First-principles data

InCuS2 [P3m1]; PET-OMAD-S (machine-learned potential); mean atomic volume 19 Å3/atom; vs observed: InCuS2 (I-42d): volume = 21.22 Å³/atom (diffraction)
BaZrS2 [R-3m], uniaxial strain ε = +1.5% along [1-100]; SevenNet-l3i5 (machine-learned potential); strain energy Es 0.771 meV/atom; tension-positive uniaxial stress 0.700 GPa